According to DFT-r2SCAN, ordered CGe<sub>0.5</sub>Si<sub>3.5</sub> in Imm2, orthorhombic has a mean atomic volume of 16 Å³ per atom.

According to SCAN, WNi<sub>2</sub>Pt<sub>2</sub> in C2/m, monoclinic has an electronic density of states near the Fermi level (within about 0.4 eV) of 0.839 states/eV per atom.

At the DFT (LDA) level, Bi<sub>2</sub>GeS in I-42d, tetragonal (remark: doubtful: it relaxed to a cell whose proportions differ from the given one's by over 8%) shows a ΔH<sub>f</sub> of 0.3 eV atom⁻¹.

At the AM05 level, Li2O in Pnma (+0.5% uniaxial strain along [010]) shows a mean atomic volume of 8 Å³ per atom. When unstrained Li2O (Fm-3m) is measured, the volume is 8.18 Å³/atom (diffraction).

At the DFT-HSE06 level, Ti2Nb3 in R-3m (on the lattice of Ti2W3) shows a calculated band gap of 0.0 eV.

According to DFT-r2SCAN, SnGe<sub>4</sub>Se<sub>4</sub>Te in R3m, rhombohedral ((0001)-plane biaxial strain: +1.5%, cell clamped out of plane) has a calculated band gap of 0.4 eV.

At the r2SCAN+D3(BJ) level, O1-NiO2 in P-3m1 (+0.8% uniaxial strain along [1-100]) (remark: without LO-TO splitting) shows a highest phonon wavenumber at q = 0 (without LO–TO splitting) of 679 cm^-1.

At the PET-MAD-S 1.6 (machine-learned potential) level, Mg<sub>2</sub>HfO<sub>4</sub> in Fd-3m, cubic (at a pressure of 12 GPa) shows a lattice thermal conductivity at room temperature, averaged over x, y and z of 23.41 W m⁻¹ K⁻¹ and an average κ<sub>L</sub> at room temperature (isotopically pure) of 23.94 W m⁻¹ K⁻¹.